PBE predicts that B1 ZrC has a mean density of states in a window of roughly ±0.2 eV centred on EF of 0.154 states/eV per atom and a mean Fermi velocity ⟨vF⟩ of 5.618 10⁵ m/s. MEAM (force field) predicts that D022 VNi3 (+0.5% axial strain in the [001] direction) has a strain energy per atom of 0.240 meV atom⁻¹ and a uniaxial stress σ (positive in tension) of 1.302 GPa. LDA gives TaPtS4 (P2/m) a DOS at the Fermi level of 0.631 states/eV per atom. HSE06 gives BaSrW2O8 (#82) (under biaxial strain of +2.25% in the (001) plane) a calculated Eg (direct) of 5.910 eV. GW (G₀W₀@PBE) gives zinc-blende InP (#216) a calculated energy gap of 1.21 eV. In the lab, InP (F-43m) shows a band gap of 1.35 eV (cubic (-43m)). PBEsol gives GeSb2Te4 (#119) a mean atomic volume of 30.7 Å3/atom. PBEsol gives KLiNb2O6 (#155) (pressurized to 4 GPa) a calculated energy gap of 2.00 eV. GW (G₀W₀@PBE) predicts that WMoS2Se2 (#187) (under biaxial strain of +0.5% in the (0001) plane) has a calculated energy gap of 1.22 eV. When WMoS2Se2 (alloy, P63/mmc) is measured, the optical gap is 1.74 eV (nanostructure, UV-Vis absorbance). r2SCAN gives Re2OsB2 (#127) a volumetric mass density of 17.66 g cm⁻³, a mean distance to the closest neighbouring atom of 2.140 Å, a lattice parameter along the a axis of 5.460 Å, a cell parameter along the c axis of 3.686 Å and an avg. NN distance at the Os site (4 neighbors) of 2.185 Å. r2SCAN gives BaCaNb2O6 (P4/mmm) (remark: doubtful) a mean density of states in a window of roughly ±0.2 eV centred on EF of 0.248 states/eV per atom. PET-OMAD-S (machine-learned potential) predicts that Cd4HgSe2Te3 (#44) (remark: without LO-TO splitting) has a highest-frequency Γ mode without LO–TO splitting of 174 cm⁻¹. PBE gives Rb2ClBr (#123) (cell parameters taken from Cs2ClBr) a mean distance to the closest neighbouring atom of 3.706 Å and an avg. NN distance at the Rb site (14 neighbors) of 3.971 Å.